Formula	Symmetry	lab value	Functional	Remark	Average volume per atom [A^3/atom]
Sr2AlGeP	P21/m, #11	-	DFT (PBEsol)	-	28
SrIrRh2Ga4	R-3m, #166	-	DFT (PBEsol)	-	18
Sr2InAuN2	P4mm, #99	-	DFT (PBEsol)	-	19
Sr8SiGe3O16	P1, #1	-	SevenNet-0+D3(BJ) (machine-learned potential)	-	15
BaPbHf2O6	Imm2	-	DFT-LDA	-	14
CdSnAsSb	Cc, #9	-	DFT (PBEsol)	-	31
Tl2ReCl2Br4	C2/m, #12	-	r2SCAN+rVV10	not the ground state	28
Ca5Zn4Ga	P4/mmm, #123	-	DFT (PBEsol)	-	24
AgAu2VSe4	P-42m, #111	-	DFT (r2SCAN)	-	28
InGa4P5	R3m	-	PET-OMat-S (machine-learned potential)	-	22
β-HCoO2	-	HCoO2 (P63/mmc): volume = 7.77 Å³/atom (diffraction)	r2SCAN+rVV10	-	8
RhPt2Ga2	P-3m1	-	r2SCAN+SOC	-	15
V6Cr4MoIn	Immm, #71	-	DFT (r2SCAN)	-	13
SrCa3O12	C2, #5	-	hybrid DFT (HSE06)	-	13
In6SeS	P2/m	-	PET-OMat-S (machine-learned potential)	-	27
IrRh3Co4Al8	P4/mmm	-	MACE-MPA-0 (machine-learned potential)	-	13
Al3PAs2	Imm2, #44	-	GFN1-xTB (tight binding)	-	22
CaLa4Y	P4/mmm, #123	-	PET-MAD-S 1.6 (machine-learned potential)	-	37
Sc2ZrS	C2/m, #12	-	r2SCAN+D3(BJ)	-	21
RhSbS	P213, #198	-	DFT (r2SCAN)	-	19
Tl2LiAgBr2Cl2	Pmm2, #25	-	vdW-DF-C09	-	27
La2CuAuIn6	Amm2	-	BEEF-vdW	-	26
NaMg2AlSe4	I-42m, #121	-	hybrid DFT (HSE06)	-	26
ReSeTe	F-43m	-	MACE-MPA-0 (machine-learned potential)	-	23